Simulation summary

CaPt4Ag [F-43m] | r²SCAN | mean atomic volume 17.9 Å³ per atom
CaCoSb₂ [P4/nmm] | LDA | mean atomic volume 21.5 Å³ per atom
Pb₃SeOI₂ [Cm] | PBEsol | mean atomic volume 31.5 Å³ per atom
seleninyl difluoride (SeOF₂) [Pca2₁] | SevenNet-0+D3(BJ) (machine-learned potential) | mean atomic volume 15.4 Å³ per atom [observed: volume = 16.44 Å³/atom (diffraction)]
Ag₂Al₂STe₃ [P1], P1 order with 50% unlike pairs | PET-OMat-S (machine-learned potential) | mean atomic volume 28.7 Å³ per atom
VRu₇ [P6̄m2] | r2SCAN+rVV10 | mean atomic volume 13.3 Å³ per atom
IrAgCoCu [P3m1] | PBEsol | mean atomic volume 13.4 Å³ per atom
Heusler MnCo₂Si [Fm3̄m], -2.4% biaxial strain in the (001) plane | PET-OMat-S (machine-learned potential) | mean atomic volume 11.0 Å³ per atom [observed: unstrained MnCo2Si (Fm-3m): volume = 11.09 Å³/atom (diffraction)]
In₂Al₂STe₃ [P3m1], -1% biaxial strain in the (0001) plane | rev-vdW-DF2 | mean atomic volume 30.9 Å³ per atom
PtLi8 [I4/mmm], -1.2% biaxial strain in the (001) plane | PET-OMAD-S (machine-learned potential) | mean atomic volume 16.4 Å³ per atom
Mg₂Cd₅Se₇ [R3m] | PBEsol | mean atomic volume 27.6 Å³ per atom
AuSb₃O₆ [P2/m] | PBEsol | mean atomic volume 14.8 Å³ per atom
PbBiPO₆ [P312] | LDA | mean atomic volume 13.5 Å³ per atom
Ta₆Sn₂As [P6̄2m] | HSEsol | mean atomic volume 17.9 Å³ per atom
SiGe3 [R3m] | PET-OMAD-S (machine-learned potential) | mean atomic volume 22.0 Å³ per atom
V3SeS [Cmcm] | BEEF-vdW | mean atomic volume 16.5 Å³ per atom